Simulation summary

ordered Ta1.5Nb2.5Au (#38); r²SCAN; calculated band gap 0.0 eV
Mn3Sn (#221); HISS (remark: not the ground state); calculated band gap 0.0 eV; vs lab value: Mn3Sn (P63/mmc): band gap = 0 eV (a metal, no gap)
ordered TaW0.5Mo0.5C2 (#156), lattice fixed to that of Ta2WMoN4; HSE; calculated band gap 0.0 eV
rock-salt cadmium sulfide (#225), ε_biax = +3% in the (111) plane; GGA-PBEsol; calculated band gap 0.0 eV; vs lab value: unstrained CdS (P63mc): band gap = 2.58 eV (at 1.3 K)
AlCuHg2S4 (#82); TASK; calculated band gap 1.0 eV
AgGaY2 (#225); GGA-PBEsol; calculated band gap 0.0 eV
CsInTe2 (#119); HSE; calculated band gap 1.4 eV; vs lab value: CsInTe2 (I4/mcm): band gap = 2.16 eV
Ca2NO3Ta (#63), lattice fixed to that of Sr2TaNO3; evGW0@PBEsol; calculated band gap 2.1 eV
MoRh2Ti3 (#123); DFT-LDA; calculated band gap 0.0 eV
C2Mo2Zr (#71); HSE; calculated band gap 0.0 eV
CaLa2O6Zr (#148); HISS; calculated band gap 6.7 eV
zirconium diselenide (#166); HSE06+D3(BJ); calculated band gap 0.9 eV; vs lab value: ZrSe2 (1T, P-3m1): band gap = 1.1 eV